When GaIn$_2$As$_2$Sb (Imm2, #44) ((001)-plane biaxial strain: +0.75%) is calculated with PBE, the volume is 30.0 Å³ per atom.

Measurements on TiS2 (P-3m1) find a volume of 19.14 Å³/atom (diffraction). When titanium(IV) sulfide (P-3m1, #164) is calculated with LDA, the volume is 17.2 Å³ per atom.

When unstrained NiSi (Pnma) is measured, the volume is 12.10 Å³/atom (diffraction). We ran PBEsol on nickel monosilicide (Pmmn, #59) ((010)-plane biaxial strain: +2.4%) and found that its volume is 11.5 Å³ per atom.

Experiment gives Bi2O2Se (I4/mmm) at ambient pressure a volume of 18.49 Å³/atom (diffraction). We ran PBE on Bi2O2Se (I4/mmm) (at 1.5 GPa) and found that its volume is 18.8 Å³ per atom.

We ran MACE-MPA-0+D3(BJ) (machine-learned potential) on ordered Ta$_{1.5}$Nb$_{0.5}$O$_5$ (Pm, #6) and found that its volume is 14.2 Å³ per atom.

When HfNiF$_6$ (Fm-3m, #225) is calculated with SevenNet-l3i5 (machine-learned potential), the volume is 16.4 Å³ per atom.

We ran PBE on InCd$_2$Ag$_4$Pd (R-3m, #166) (under an applied pressure of 1.5 GPa) and found that its volume is 18.6 Å³ per atom.

Experiment gives ZnS (10-layer polytype, P63mc) at ambient pressure a volume of 19.76 Å³/atom (diffraction). When 10H-ZnS (P63mc) (at 3 GPa) is calculated with r²SCAN+D3(BJ)-ATM, the volume is 18.7 Å³ per atom.

When actinium dihydride (Fm-3m, #225) (-1.5% uniaxial deformation along [111]) is calculated with r²SCAN+rVV10, the volume is 16.9 Å³ per atom.

We ran PBE on Sn$_2$CuAg$_5$ (Pmm2, #25) ((010)-plane biaxial strain: -1%) and found that its volume is 18.5 Å³ per atom.

When NbSi (Cmmm, #65) is calculated with PBEsol, the volume is 15.4 Å³ per atom.

We ran LDA on Br$_2$Cl$_3$F$_3$ (Cm, #8) (remark: doubtful: it relaxed to a cell whose proportions differ from the given one's by over 8%) and found that its volume is 18.8 Å³ per atom.

We ran PET-MAD-S 1.6 (machine-learned potential) on ordered Ge$_{1.5}$Si$_{1.5}$N$_4$ (R3, #146) ((0001)-plane biaxial strain: +1.6%) and found that its volume is 10.6 Å³ per atom.

When unstrained HfSi (Pnma) is measured, the volume is 16.97 Å³/atom (diffraction). When FeB-type hafnium monosilicide (-2% uniaxial deformation along [100]) is calculated with rev-vdW-DF2, the volume is 16.9 Å³ per atom.

We ran PBEsol on PbGe (F-43m, #216) and found that its volume is 31.6 Å³ per atom.

We ran LDA on ZnPbO2 (P4mm) and found that its volume is 15.6 Å³ per atom.

We ran WC on InAlN2 (P3m1) (-4.5% uniaxial strain along [0001]) and found that its volume is 12.7 Å³ per atom.

In the lab, HgO (Imm2) shows a volume of 16.13 Å³/atom (diffraction). We ran SCAN on zinc-blende mercury(II) oxide and found that its volume is 17.8 Å³ per atom.

When PtCoRuSi$_6$ (P3m1, #156) is calculated with PBE, the volume is 14.7 Å³ per atom.

Experimentally, AlPO4 (P3221) has a volume of 12.88 Å³/atom (298 K, diffraction). We ran SevenNet-l3i5 (machine-learned potential) on berlinite aluminium phosphate and found that its volume is 13.8 Å³ per atom.

We ran r2SCAN on NaLiSb2Se4 (Pmm2) (-1% uniaxial strain along [001]) and found that its volume is 24.6 Å³ per atom.

When ZrPdSe4 (P2/m) (+2.4% uniaxial strain along [001]) is calculated with rev-vdW-DF2, the volume is 22.8 Å³ per atom.

We ran PET-OMat-S (machine-learned potential) on Al$_3$Cu$_2$Ni (P4/mmm, #123) and found that its volume is 12.8 Å³ per atom.

We ran r2SCAN on Zr$_3$HfCN$_3$ (P3m1, #156) and found that its volume is 12.2 Å³ per atom.